First-principles data

At the mBJ level, Cs2SrGeI6 (P4/mmm, #123) (at a pressure of 1.5 GPa) shows a calculated smallest direct gap of 1.510 eV.
According to DFT-PBEsol, RhCd2 (P4/mmm, #123) has a mean atomic volume of 20.4 A^3/atom.
According to rev-vdW-DF2, 1T-ZrSe2 has a mass density of 5.486 g/cm^3, a mean distance to the closest neighbouring atom of 2.696 Å, an a-axis lattice constant of 3.765 Å, a c-axis lattice parameter of 6.142 Å and a mean bond length between the Zr site and its 6 nearest neighbours of 2.696 Å. Experiment gives it a density of 5.47 g/cm³ and a = 3.76, c = 6.15 Å (C6, 298 K, Zr-rich Zr1+xSe2).
At the DFT-r2SCAN level, diamond cubic Si (Fd-3m) shows a νH of 0.214, an estimated Vickers hardness (empirical correlation) of 10.35 GPa, a longitudinal wave speed cL in a polycrystal of 9.027 km s⁻¹, a polycrystalline transverse sound velocity of 5.446 km s⁻¹ and a Debye temperature from elastic constants of 658.5 K. In the lab, it shows a Poisson's ratio of 0.23 (substrate, approximate), a Vickers hardness of 12 GPa, a longitudinal speed of sound of 9.05 km/s, a transverse speed of sound of 5.4 km/s and a Debye temperature of 645 K (compiled low-temperature limit).
At the DFT (LDA) level, MgZnGa4O8 (F-43m, #216) (+2.4% biaxial strain parallel to (110)) shows an orientationally averaged effective hole mass (harmonic average) of 1.899 m₀.
According to DFT (LDA), NaBiTi2O6 (P4mm) (+1.5% biaxial strain in the (001) plane, other dimensions held) has a mean distance to the closest neighbouring atom of 1.963 Å, a minimum first-shell coordination distance d_min of Na of 2.454 Å and a d_max from Na to its first coordination shell of 2.781 Å.
At the DFT-PBEsol level, Li2Pd (P6/mmm, #191) shows a lowest optical phonon frequency at Γ (imaginary shown as negative) of -111.3 cm⁻¹.
At the DFT-r2SCAN level, NbWHf2O8 (Cm, #8) (using the NbWTi2O8 cell parameters) shows a mean distance to the closest neighbouring atom of 1.958 Å and a mean bond length between the Hf site and its 6 nearest neighbours of 2.001 Å.
At the r2SCAN+D3(BJ) level, cubic CsPbCl3 shows a heat of formation of -1.81 eV/atom.
According to WC, MnFe5Ni6 (P4/mmm, #123) has a magnetic moment per atom of 1.41 Bohr magnetons per atom.
At the SevenNet-0 (machine-learned potential) level, K4AgAuBi2 (C2/m) (-1% biaxial strain in the (100) plane) shows a mean atomic volume of 35.6 A^3/atom.
At the DFT (LDA) level, AuS2 (Fmmm, #69) (remark: doubtful: it relaxed to a cell whose proportions differ from the given one's by over 8%) shows a mean atomic volume of 18.7 A^3/atom.
According to PET-OMat-S (machine-learned potential), Fe6AlBiN2 (Fm-3m, #225) (remark: without LO-TO splitting) has a highest phonon wavenumber at q = 0 (without LO–TO splitting) of 566 cm⁻¹.
According to DFT-PBEsol, a two-dimensional structure of ordered GaTe0.5Se0.5 (remark: doubtful) has an E_vac − E_CBM of 3.78 eV.
According to DFT-PBEsol, Sr3HfSn2O9 (P4/mmm, #123) has a mean atomic volume of 13.5 A^3/atom.
At the DFT-PBE level, SiWO5 (I4mm, #107) (remark: doubtful) shows an orientationally averaged effective hole mass (harmonic average) of 1.356 m₀.
At the PBE+D3(BJ) level, CuAlO2 (R3m, #160) (at a pressure of 4.5 GPa) shows a calculated energy gap of 1.04 eV.
At the DFT (LDA) level, VWS2Se2 (P3m1, #156) (remark: doubtful) shows a mean atomic volume of 17.6 A^3/atom.
At the DFT (LDA) level, TlInNP (R3m, #160) (at a pressure of 1.5 GPa) (remark: doubtful) shows an average Fermi velocity of 4.167 10⁵ m/s.
According to DFT-PBE, GaN (P63/mmc) has a heat of formation of 0.13 eV/atom. When GaN (P63mc) is measured, the formation enthalpy is -37.7 kcal/mol (standard heat of formation extracted from N2 equilibrium pressure curve, equilibrium N2 pressure).
At the optB86b-vdW level, TiTaNb2N4 (P4/mmm, #123) (at a pressure of 6 GPa) shows a mean atomic volume of 10.4 A^3/atom.
According to MACE-MPA-0+D3(BJ) (machine-learned potential), CsBiZr2O6 (P4/mmm, #123) has a lowest optical phonon frequency at Γ (imaginary shown as negative) of -161.9 cm⁻¹.
At the DFT-PBEsol level, B12GeC2 (Cm, #8) (ε_[001] = -1.2%, uniaxial) shows an effective mass of electrons of 0.44 m₀.
According to DFT-r2SCAN, KBiPb2O6 (I-42m, #121) (remark: doubtful) has a mass density of 8.562 g/cm^3, a mean distance to the closest neighbouring atom of 2.251 Å and a c-axis lattice parameter of 8.602 Å.